Simulation summary

HSE run on SrGe2Se3 [Immm] finished: mean atomic volume = 25.3 Å³/atom
PET-OMAD-S (machine-learned potential) run on Ta3N5 [Cmcm], -3% uniaxial strain along [100] finished: mean atomic volume = 12.6 Å³/atom [expt.: unstrained Ta3N5 (Cmcm): volume 12.82 Å³/atom (diffraction)]